DFT results

Al₅InN₆ (space group C2/m); SCAN; calculated band gap 4.10 eV
alpha-TiO (space group C2/m); SevenNet-0 (machine-learned potential); formation energy -2.48 eV/atom; vs expt.: formation enthalpy = -542.66 kJ/mol (alpha)
In₂BAs₃ (space group Imm2); DFT (PBEsol); volume 22.4 Å³/atom
ordered W₀.₅Mo₀.₅S₀.₅Se₁.₅ (space group Pmn2₁), neutral Mo_S defect, 24-atom cell; DFT (LDA); net spin moment of the cell 2 μB; largest spin moment on one atom 1.404 μB
ordered Sb₂S₁.₅Se₁.₅ (space group Pmn2₁), two-dimensional crystal, 2 layers; DFT (LDA); hole mass (harmonic mean over directions) 0.901 m_e
NaBiSe₂ (space group R3m), neutral Seᵢ defect, 32-atom cell, from the pure elements; MACE-MPA-0 (machine-learned potential); formation energy 1.45 eV
beta-InSe (space group P6₃/mmc), two-dimensional crystal, 1 layer; DFT (LDA); calculated band gap 1.52 eV; vs expt.: bulk InSe (P63/mmc): band gap = 1.34 eV (12 K, photoluminescence)
(110)-oriented CsCl-type MgSc surface, 5.0 Å film; RPBE; work function 3.38 eV
LiMg₂Ga (space group Fm3̄m); DFT (LDA); density of states within about 0.4 eV of the Fermi level 0.206 states/eV per atom
TaMoC2 (space group P-6m2), Nb substituting for Ta, 11.1% Nb; DFT (PBE); density of states within about 0.4 eV of the Fermi level 0.507 states/eV per atom
(110)-oriented Ca₂ZnN₂ surface (space group I4/mmm), 10.0 Å film; hybrid DFT (HSE06); calculated smallest direct gap 1.991 eV; vs expt.: bulk Ca2ZnN2 (crystalline Ca2ZnN2, I4/mmm): smallest direct gap = 1.9 eV (powder)
ordered GaP₀.₅Sb₀.₅, slab cut parallel to the (112̄0) plane, about 8 Å thick ({110} on the underlying cubic axes), with Bi for the outermost Sb; DFT (LDA); electron affinity 4.04 eV
W₂MoS₅Te (space group Cm), neutral Sᵢ defect, 27-atom cell, from the pure elements; DFT (r2SCAN) (remark: doubtful: it includes the strain energy of another functional's geometry); formation energy 2.84 eV
Al4Se3S (space group P3m1), neutral Se vacancy (site 3 of 3), 32-atom cell, from the pure elements; r2SCAN+rVV10 (remark: doubtful: it includes the strain energy of another functional's geometry); formation energy 3.59 eV
(001)-oriented rocksalt ZrN surface (space group Fm3̄m), 11.4 Å film; DFT (PBEsol); work function 2.35 eV; vs expt.: ZrN (Fm-3m): work function = 3.9 eV
Si3GeSn2 (space group P3m1), (11-20) surface, 8.4 Å film, hydrogen-capped; DFT (PBE); ionization energy 4.57 eV
orthorhombic GeSe, two-dimensional crystal, 5 layers; DFT (PBE); electron affinity 3.73 eV; vs expt.: GeSe (Pnma): electron affinity = 4.27 eV (ionisation energy less the band gap)
HfWO₄ (space group Cmmm); DFT (PBE); density of states within about 0.2 eV of the Fermi level 0.763 states/eV per atom; shear modulus (Hill average) 78.19 GPa; Young's modulus (Hill average) 210.6 GPa; Poisson's ratio (Hill average) 0.347; longitudinal speed of sound in a polycrystal 5.873 km/s; transverse speed of sound in a polycrystal 2.845 km/s
(112̄0)-oriented InGa₂PAs₂ surface (space group P3m1), 8.1 Å film; hybrid DFT (HSE06); ionization energy 5.49 eV
(0001)-oriented 4H hexagonal Ag surface, 4.8 Å film; PW91 (remark: doubtful); density of states within about 0.2 eV of the Fermi level 0.298 states/eV per atom
D023 HfAl3 (space group I4/mmm), Ta substituting for Hf, 25% Ta; DFT (PBEsol); lattice constant a 3.948 Å; lattice constant c 16.97 Å; mean distance from the doped site to its 12 nearest neighbours 2.849 Å; change in volume per atom -1.880 %
(110)-oriented zincblende CdSe surface (space group F4̄3m), 6.5 Å film; PBE+D4; surface energy 0.46 J/m2
InTe (space group R3m); r2SCAN+D3(BJ) (remark: doubtful); mean electron effective mass 0.27 m_e; vs expt.: InTe (tetragonal, I4/mcm): electron mass = 0.09 m_e
(100)-oriented beta-NaFeO2-type LiGaS₂ surface, 16.4 Å film; DFT (PBEsol); electron affinity 3.62 eV
(112̄0)-oriented ordered CdSe₀.₅Te₀.₅ surface (space group P3m1), 8.8 Å film; HSE06+D3(BJ); calculated smallest direct gap 2.477 eV
ordered Hf₀.₅Zr₀.₅S₂ (space group P3̄m1), I_S defect (next to 3 Zr), 1 in 16; optB88-vdW; calculated widest gap near the Fermi level 0.793 eV; calculated gap between filled and empty levels 0.000 eV
MgZn2O3 (space group Imm2), (010) surface, 14.7 Å film; DFT (PBE); electron affinity 4.53 eV
CdHg₂Te₃, slab cut parallel to the (010) plane, about 14 Å thick ({110} on the underlying cubic axes), with S for the outermost Te; DFT (PBE); ionization energy 5.18 eV
rocksalt LiBr; DFT (r2SCAN); lattice constant a 5.480 Å; density 3.505 g/cm³; mean distance to the nearest neighbour 2.740 Å; shortest distance between two atoms 2.740 Å; vs expt.: a = 5.5 Å (rock-salt, powder X-ray diffraction), density = 3.46 g/cm³ (cubic, 298 K)
MgSn₃O₄, two-dimensional crystal; HSE06@PBE (remark: doubtful); ionization energy 6.03 eV
ordered HfSi₀.₅Ge₀.₅O₄ (space group Immm); RPBE; hole mass (harmonic mean over directions) 1.724 m_e
HfZr2Si3N8 (space group P1); PET-OMAD-S (machine-learned potential); shear modulus (Hill average) 76.16 GPa; Young's modulus (Hill average) 195.3 GPa; highest zone-centre vibration of the computed cell 881.8 cm⁻¹; energy of mixing from Zr3Si3N8 and Hf3Si3N8 in the R3 structure 0.577 meV/atom; Poisson's ratio (Hill average) 0.282; longitudinal speed of sound in a polycrystal 6.628 km/s